Calculated properties

When manganese sulfide (space group P63/mmc) is calculated with HSE06 hybrid DFT, the calculated minimum direct energy gap is 2.98 eV.
When the Ra2AuO4 (0 0 1) surface (space group I4/mmm) is calculated with r2SCAN meta-GGA, the workfunction is 2.87 eV.
When the ThCu5Sn (0 1 0) surface (space group Pnma) is calculated with r²SCAN+rVV10, the surface energy per unit area is 1.69 J m-2.
When lead magnesium tungstate (space group Pa-3) is calculated with r2SCAN meta-GGA, the density ρ is 9.33 g cm⁻³, the energy above the convex hull of competing phases is 14 meV atom⁻¹ and the E_coh is 5.32 eV per atom. In the lab, Pb2MgWO6 (C2221) shows a density of 9190 kg/m³, or 9.19 g/cm³.
When Ac2Si2O7 (space group Pnma) (temperature: 300) is calculated with Boltzmann equation in r²SCAN, the r2SCAN direction-averaged lattice thermal conductivity κL at 300 K is 1.03 W/mK, the smallest eigenvalue of the κL tensor at 300 K (r2SCAN-BTE) is 0.72 W/mK, the κph anisotropy ratio (max/min, 300 K, r2SCAN-BTE) is 1.68, the mean relative phonon linewidth at 300 K (BTE, r2SCAN) is 6.53 % and the wave-like tunneling fraction of the lattice thermal conductivity at 300 K from the Boltzmann transport equation with r2SCAN is 38.72 %.
When Ca2Al3Zr14N19 (space group R3m) is calculated with r2SCAN meta-GGA, the incompressibility is 228 GPa.
When ceria (CeO2) (space group Fm-3m) (temperature: 300) is calculated with Boltzmann equation in r²SCAN, the r2SCAN direction-averaged lattice thermal conductivity κL at 300 K is 14.0 W/mK, the smallest eigenvalue of the κL tensor at 300 K (r2SCAN-BTE) is 13.96 W/mK, the κph anisotropy ratio (max/min, 300 K, r2SCAN-BTE) is 1.00, the mean relative phonon linewidth at 300 K (BTE, r2SCAN) is 2.23 % and the wave-like tunneling fraction of the lattice thermal conductivity at 300 K from the Boltzmann transport equation with r2SCAN is 3.69 %. In experiments on it, the thermal conductivity is 11.5 W/(m K) (ceramic, 311 K, not fully dense, bulk density 6.20 g/cm3, high vacuum apparatus).
We ran r²SCAN+rVV10 on Rb4Mg3Hg3Te8 (space group P-1) and found that its E_f is -0.88 eV per atom.
We ran r2SCAN meta-GGA on W5Pd2Si10Bi2 (space group I4/mmm) and found that its E_f is -0.21 eV per atom.
We ran r²SCAN+rVV10 on MgZrTe2 (space group P63/mmc) and found that its modulus of elasticity in shear is 47 GPa and its E is 116 GPa.
When the Ag2SiAs2 (1 1 2) surface (space group I-42d) is calculated with r2SCAN meta-GGA (remark: may be polar), the surface energy per unit area is 0.67 J m-2.
When hexagonal close-packed rhenium is calculated with r2SCAN meta-GGA, the volume is 14.7 Å3/atom. When Re (P63/mmc) is measured, the volume is 14.71 Å³/atom (diffraction).